crystal, symmetry, case, theory, remark, result, measured
cubic Rb₂NaCaF₆, Fm3̄m, -, PET-OMAD-S (machine-learned potential), without LO-TO splitting, highest Γ-point phonon frequency 410 cm⁻¹, -
BeCdSeTe, Pmm2, +1.5% uniaxial strain along [001], DFT (PBEsol), -, lowest zone-centre optic mode frequency (negative when imaginary) 64.16 cm⁻¹, -
rhombohedral MgGa₂Te₄, R3̄m, -, rVV10, -, bulk modulus 29 GPa, -
orthorhombic GeFBr, Pmn2₁, -, DFT-LDA, -, calculated VBM–CBM gap 2.65 eV, -
hexagonal BaPt₄Au, P6̄m2, -, PET-OMat-S (machine-learned potential), -, G_VRH 59.14 GPa; Hill-averaged Young's modulus 154.7 GPa; ω_max(Γ) of the simulation cell 188.5 cm⁻¹; alloy formation enthalpy from the P6/mmm parent compounds BaPt₅ and BaAu₅ -11.60 meV/atom; ν (Hill average) 0.308; longitudinal sound velocity v_l (polycrystalline) 3.745 km/s, -
AlB2-type niobium diboride, -, -, HSE06 hybrid DFT, -, N(E) within ~0.4 eV of E_F 0.296 states/eV per atom, -
triclinic Ge₄RuP₄, P1, "biaxial ε_∥ = +1.5%, (001) plane", HSE06 hybrid DFT, -, cell volume per atom 18.4 Å³/atom, -
Ti2Sn, I4/mmm, +2.4% shear strain between [001] and [100], rev-vdW-DF2, -, N(E) within ~0.2 eV of E_F 1.177 states/eV per atom; average electron speed at the Fermi level 1.940 10⁵ m/s; energy relative to the unstrained structure 2.871 meV/atom; shearing stress (τ) 2.010 GPa, -
CaYZn2Ga4, Amm2, -, HISS, -, calculated VBM–CBM gap 0.00 eV, -
orthorhombic Au₂CdHfSe₂Te₂, Fmm2, -, DFT (PBEsol), doubtful, average high-frequency dielectric constant 12.46; directionally averaged long-wavelength refractive index 3.530, -
rhombohedral PtN₂O₂, R3̄m, "biaxial ε_∥ = +3%, (0001) plane", rev-vdW-DF2, -, lowest zone-centre optic mode frequency (negative when imaginary) 57.58 cm⁻¹, -
rhombohedral LiAuH₂, R3̄m, "uniaxial ε_[0001] = +3%, ε_⊥ = 0", HSE06 hybrid DFT, -, calculated minimum direct band gap 1.156 eV, -
tetragonal HfTiMoCu, P4mm, -, vdW-DF3-opt2, -, N(E) within ~0.2 eV of E_F 0.902 states/eV per atom; average electron speed at the Fermi level 3.450 10⁵ m/s, -
TiTaGaC, P-3m1, -1.5% biaxial strain in the (0001) plane, GAM, -, cell volume per atom 13.5 Å³/atom, -
orthorhombic Ni₅Ge, Cmmm, -, r2SCAN meta-GGA, without LO-TO splitting, highest Γ-point phonon frequency 290 cm⁻¹, -
Mo2Ru3Al2Rh, Amm2, -, DFT (PBEsol), -, cell volume per atom 14.0 Å³/atom, -
rhombohedral Cs₃Ga₃Sb₂AsH₃, R3, -, PET-MAD-S 1.6 (machine-learned potential), -, cell volume per atom 26.8 Å³/atom, -
tetragonal ZrGaAl₂, I4/mmm, -, HSE06 hybrid DFT, -, Debye temperature (elastic) 527.3 K, -
ZrNi2, Fd-3m, -, TM, -, N(E) within ~0.2 eV of E_F 1.013 states/eV per atom, -
Mg2SSe, I-42d, -, DFT (PBEsol), -, bulk modulus 53 GPa, -
D022 VNi₃, -, +3.38% [100]/[001] shear strain, DFT (PBEsol), -, lowest zone-centre optic mode frequency (negative when imaginary) 205.7 cm⁻¹, -
tetragonal Pd₂Ag₂Al, I4/mmm, +3% [100]/[001] shear strain, r2SCAN meta-GGA, without LO-TO splitting, highest Γ-point phonon frequency 334 cm⁻¹, -
orthorhombic ordered AlP₀.₂₅As₀.₇₅, Amm2, -, r2SCAN meta-GGA, -, lowest zone-centre optic mode frequency (negative when imaginary) 80.13 cm⁻¹; isotropic average of the lattice thermal conductivity tensor at 300 K 59.46 W/(m K); directionally averaged lattice thermal conductivity at 300 K without isotope scattering 59.46 W/(m K), -
tetragonal scandium orthoarsenate, I4₁/a, -, HSE06 hybrid DFT, without LO-TO splitting, highest Γ-point phonon frequency 838 cm⁻¹, -
orthorhombic CsAuCdSe₂, Cmme, "biaxial ε_∥ = +0.75%, (001) plane", DFT (PBEsol), without LO-TO splitting, highest Γ-point phonon frequency 234 cm⁻¹, -
zircon-type hafnium(IV) silicate, -, -3% uniaxial deformation along [110], HSE06 hybrid DFT, -, calculated VBM–CBM gap 7.17 eV, unstrained HfSiO4 (amorphous): band gap = 6.0 eV
wurtzite gallium monoarsenide, -, "biaxial ε_∥ = +1.5%, (112̄0) plane", DFT-LDA, without LO-TO splitting, highest Γ-point phonon frequency 265 cm⁻¹, "GaAs (P63mc): highest zone-centre phonon = 267 cm⁻¹ (nanostructure, Raman scattering at room temperature)"
rhombohedral ScZn₂SbS₆, R3, -, DFT (PBEsol), -, directionally averaged hole effective mass (harmonic mean) 0.792 m_e; G_VRH 25.79 GPa; Hill-averaged Young's modulus 70.10 GPa; elastic modulus C11 123.5 GPa; elastic modulus C12 70.92 GPa; elastic modulus C13 59.92 GPa, -
orthorhombic manganese(II) metasilicate, Pmma, fixed CuSiO₃ cell, B1WC, -, magnetic moment 1.00 μ_B/atom, -
orthorhombic barium metastannate, Cmcm, -, HSE06 hybrid DFT, -, calculated VBM–CBM gap 3.81 eV, "BaSnO3 (perovskite, Pm-3m): band gap = 3.2 eV"
orthorhombic PtTiCu₂, Cmmm, -, HSE06 hybrid DFT, -, cell volume per atom 13.8 Å³/atom, -
orthorhombic V₂Ni, Fmmm, -, r2SCAN-L, -, formation energy per atom -0.13 eV per atom, -